Formula  Space group  System  Theory  Result  experimental value
chalcopyrite InGaAs₂  -  -  DFT (r2SCAN)  lattice constant a 5.899 Å; lattice constant c 11.70 Å  -
ζ-niobium pentoxide  -  Y on the Nb site, 1 of 8 replaced  DFT (r2SCAN)  lattice constant a 12.93 Å; lattice constant b 4.947 Å; lattice constant c 5.711 Å; mean distance from the doped site to its 6 nearest neighbours 2.237 Å; change in volume per atom 3.976 %  -
rhombohedral NaLi₂BiBr₆  R3  -  DFT (r2SCAN)  lattice constant a 7.103 Å; lattice constant c 19.39 Å  -
K2PbHgCl6  R3  -  DFT (r2SCAN)  lattice constant a 7.533 Å; lattice constant c 18.78 Å  -
monoclinic BaYMnS₄  P2₁/m  K on the Ba site, 1 of 4 replaced  DFT-PBEsol  lattice constant a 6.423 Å; lattice constant b 6.110 Å; lattice constant c 8.481 Å; mean distance from the doped site to its 8 nearest neighbours 3.241 Å; change in volume per atom -0.202 %  -
cubic strontium aluminum niobate  Fm3̄m  Zn on the Al site, 1 of 4 replaced  DFT (r2SCAN)  lattice constant a 7.825 Å; mean distance from the doped site to its 6 nearest neighbours 1.986 Å; change in volume per atom 1.450 %  -
Ca₃PtAl₃Sn₂  -  thin film exposing the (101̄0) face, film thickness ~12 Å, plane indexed on the ordered lattice  DFT-PBEsol  lattice constant a 4.379 Å; lattice constant b 7.224 Å; mean distance to the nearest neighbour 2.809 Å; height between the outermost atoms 11.33 Å  -
trigonal HgGeSe  P3m1  -  DFT-PBEsol  lattice constant a 3.843 Å; lattice constant c 5.441 Å  -
NbMoCN  P-6m2  Ti substituting for Mo, 1 in 8  DFT (r2SCAN)  lattice constant a 2.957 Å; lattice constant c 11.38 Å; mean distance from the doped site to its 6 nearest neighbours 2.192 Å; change in volume per atom 0.442 %  -
LaCr6S8  R-3  Se substituting for S (3-fold site), 1 in 16  DFT (r2SCAN)  lattice constant a 8.800 Å; lattice constant c 11.17 Å; mean distance from the doped site to its 3 nearest neighbours 2.344 Å; change in volume per atom 1.024 %  -
CaRhGe3  I4mm  Cd substituting for Ca, 1 in 5  DFT (r2SCAN)  lattice constant a 4.303 Å; lattice constant c 10.35 Å; mean distance from the doped site to its 17 nearest neighbours 3.362 Å; change in volume per atom -0.710 %  -
monoclinic Mg₂Pd₄Sn₃  C2/m  -  DFT (r2SCAN)  lattice constant a 7.886 Å; lattice constant b 4.569 Å; lattice constant c 9.573 Å; density 8.327 g/cm³; mean distance to the nearest neighbour 2.731 Å; β of the conventional cell 106.3 °  -
PdF3  P321  -  DFT-PBEsol  lattice constant a 5.414 Å; lattice constant c 7.091 Å; density 4.523 g/cm³; mean distance to the nearest neighbour 1.988 Å; mean distance from Pd to its 6 nearest neighbours 2.008 Å  a = 5.05, c = 7.08 Å (diffraction)
orthorhombic Ga₅N₂P₂As  Imm2  S on the N site (site 2 of 2), 1 of 10 replaced  DFT (r2SCAN)  lattice constant a 3.683 Å; lattice constant b 3.674 Å; lattice constant c 25.27 Å; mean distance from the doped site to its 4 nearest neighbours 2.441 Å; change in volume per atom 2.886 %  -
hexagonal Ba₂SrCl₆  P6̄2m  Se on the Cl site (12-fold site), 1 of 36 replaced  hybrid DFT (HSE06)  lattice constant a 8.076 Å; lattice constant c 4.513 Å; mean distance from the doped site to its 12 nearest neighbours 3.454 Å; change in volume per atom 0.707 %  -
CuBO2  I-42d  Al substituting for B, 1 in 10  DFT (r2SCAN)  lattice constant a 4.347 Å; lattice constant c 7.017 Å; mean distance from the doped site to its 4 nearest neighbours 1.748 Å; change in volume per atom 3.361 %  -
trigonal Hf₃Nb₂Mo₃C₄  P3m1  Ta on the Nb site (next to 3 Hf, 3 Mo and 6 Nb), doped with 16.7% tantalum  DFT (r2SCAN)  lattice constant a 3.130 Å; lattice constant c 19.96 Å; mean distance from the doped site to its 12 nearest neighbours 3.090 Å; change in volume per atom -0.073 %  -
In4As3Sb  Pmm2  -  DFT (r2SCAN)  lattice constant a 4.398 Å; lattice constant b 8.818 Å; lattice constant c 6.213 Å  -
tetragonal VRu₈  I4/mmm  -  DFT (r2SCAN)  lattice constant a 8.044 Å; lattice constant c 3.766 Å; density 11.71 g/cm³; mean distance to the nearest neighbour 2.661 Å; mean distance from Ru to its 12 nearest neighbours 2.674 Å  -
Cd7HgS7Se  R3m  -  hybrid DFT (HSE06)  lattice constant a 4.188 Å; lattice constant c 82.08 Å  -
tetragonal Nb₃Au₂  I4/mmm  Pb on the Au site, 1 of 10 replaced  DFT-PBEsol  lattice constant a 3.388 Å; lattice constant c 15.26 Å; mean distance from the doped site to its 14 nearest neighbours 3.078 Å; change in volume per atom 1.536 %  -
CdZn3S2Te2  P-4m2  Cl substituting for S, 1 in 8  DFT (r2SCAN)  lattice constant a 4.191 Å; lattice constant c 11.72 Å; mean distance from the doped site to its 4 nearest neighbours 2.644 Å; change in volume per atom 2.227 %  -
tetragonal Sc₅Cu₄Al  P4/mmm  -  DFT (r2SCAN)  lattice constant a 3.251 Å; lattice constant c 16.52 Å; density 4.814 g/cm³; mean distance to the nearest neighbour 2.808 Å; shortest distance between two atoms 2.779 Å  -
monoclinic In₂AlAs₃  C2  Hg on the In site (site 3 of 3), doped with 25% mercury  DFT (r2SCAN)  lattice constant a 13.44 Å; lattice constant b 5.988 Å; lattice constant c 8.352 Å; mean distance from the doped site to its 4 nearest neighbours 2.637 Å; change in volume per atom -0.252 %  -
tetragonal Zn₃Al₂Sn₃N₈  P4̄  Sc on the Al site (site 2 of 2), 1 of 4 replaced  DFT (r2SCAN)  lattice constant a 4.686 Å; lattice constant c 9.419 Å; mean distance from the doped site to its 4 nearest neighbours 2.080 Å; change in volume per atom 2.046 %  -
monoclinic Ta₂Pt₄Ni₃  C2/m  -  DFT (r2SCAN)  lattice constant a 8.692 Å; lattice constant b 3.842 Å; lattice constant c 8.046 Å; density 17.29 g/cm³; mean distance to the nearest neighbour 2.631 Å; β of the conventional cell 109.6 °  -
monoclinic Sr₂SnO₂S₂  C2/m  -  DFT (r2SCAN)  lattice constant a 12.14 Å; lattice constant b 3.830 Å; lattice constant c 7.024 Å  -
orthorhombic La₅GeSi₂  Fmmm  -  DFT (r2SCAN)  lattice constant a 11.41 Å; lattice constant b 11.41 Å; lattice constant c 13.92 Å  -
orthorhombic Pb₃S₂Se  Immm  -  hybrid DFT (HSE06)  lattice constant a 4.265 Å; lattice constant b 6.044 Å; lattice constant c 12.81 Å; density 7.692 g/cm³; mean distance to the nearest neighbour 2.987 Å; shortest distance between two atoms 2.974 Å  -
trigonal InGaAl₆N₈  P3m1  Si on the Al site (site 5 of 6), doped with 16.7% silicon  DFT (r2SCAN)  lattice constant a 3.172 Å; lattice constant c 20.50 Å; mean distance from the doped site to its 4 nearest neighbours 1.865 Å; change in volume per atom 0.310 %  -
orthorhombic lanthanum titanium trioxide  -  Cd on the La site, doped with 25% cadmium  DFT (r2SCAN)  lattice constant a 5.518 Å; lattice constant b 7.877 Å; lattice constant c 5.517 Å; mean distance from the doped site to its 8 nearest neighbours 2.602 Å; change in volume per atom -2.372 %  -
Sn3PtS7Te  R3m  Bi substituting for Sn, 1 in 6  DFT (r2SCAN)  lattice constant a 7.642 Å; lattice constant c 17.69 Å; mean distance from the doped site to its 6 nearest neighbours 2.797 Å; change in volume per atom 2.120 %  -